Calculated properties

With DFT (LDA), we obtain for a sheet of 3R-MoS2 (space group R3m) (4 layers) (remark: doubtful) an ionization potential of 5.26 eV. When MoS2 (2H monolayer, P63/mmc) is measured, the ionisation energy is 6.02 eV (monolayer, UPS).
Calculations on In5NAs4 (space group R3m) with PET-MAD-S 1.6 (machine-learned potential) yield a formation energy of -0.18 eV per atom.
Calculations on corundum-type In2O3(0001) surface (space group R-3c) (19.3 Å slab) with DFT-PBEsol yield an electron affinity of 5.24 eV. Measurements on In2O3 (Ia-3) find an electron affinity of 4.3 eV.
With PBE+D3, we obtain for Ga-site Ge (site 5 of 5) in InGa5P2As4 (space group P3m1) (1/15 substitution) (remark: doubtful) a net spin moment of the cell of 0.359 μB and a largest spin moment on one atom of 0.053 μB.
With DFT-PBE, we obtain for a freestanding sheet of WSSe a lattice constant a of 3.253 Å and a height between the outermost atoms of 3.250 Å.
Calculations on Pb2STe (space group R-3m) with DFT-HSE06 yield a theoretical band gap of 0.85 eV.
With DFT-PBE, we obtain for FeB-type TiSi(001) surface (7.5 Å slab) a work function of 4.06 eV.
With MACE-MPA-0 (machine-learned potential), we obtain for a neutral Si-on-Ge antisite defect (site 5 of 5) in ordered Si0.5Ge2.5N4 (space group Pm) (vs. pure elements, 28 atoms/cell) a formation energy of -2.28 eV.
Calculations on a neutral Li interstitial in CuAlTi2O6 (space group R3) (40-atom cell, from the pure elements) with DFT-r2SCAN yield a formation energy of 0.09 eV.
With DFT (LDA), we obtain for a sheet of InGaSe2 (space group P-3m1) (1 layer) a cleavage energy of 0.15 J/m².
Calculations on the (001) face of titanium oxide (TiO2) (space group Pnma) (13.6 Å slab) with DFT-PBE yield a theoretical band gap of 2.47 eV. When bulk TiO2 (phase not stated) is measured, the band gap is 3.0 eV (298 K).
With PET-OMat-S+D3(BJ) (machine-learned potential), we obtain for BiSbSeTe2 (space group R3m) an elastic constant C44 of 31.25 GPa.